Simulation summary

formula  symmetry  system  measured  method  result
monoclinic In3Al2P2As3  Cm, monoclinic  -  -  PBE  lattice parameter along the a axis 7.230 Å; lattice parameter b 4.176 Å; unit cell dimension c 17.29 Å
hexagonal LiI  P63mc, hexagonal  -  LiI (P63mc): a = 4.514, c = 7.311 Å (film, X-ray diffraction)  PBEsol  lattice parameter along the a axis 4.516 Å; unit cell dimension c 7.292 Å
orthorhombic ZrPtSi2  Pmn21, orthorhombic  As_Si (next to 4 Pt, 3 Si and 3 Zr), 6.25% As doping  -  LDA  lattice parameter along the a axis 4.074 Å; lattice parameter b 5.716 Å; unit cell dimension c 5.294 Å; average distance from the dopant site to its 10 nearest neighbors 2.719 Å; relative variation of the volume per atom 0.847 %
Pt2SSe3  Pm  Rh substituting for Pt (next to 2 S and 4 Se), 1 in 8  -  rev-vdW-DF2  lattice parameter along the a axis 4.929 Å; lattice parameter b 3.727 Å; unit cell dimension c 6.455 Å; average distance from the dopant site to its 6 nearest neighbors 2.462 Å; relative variation of the volume per atom -1.099 %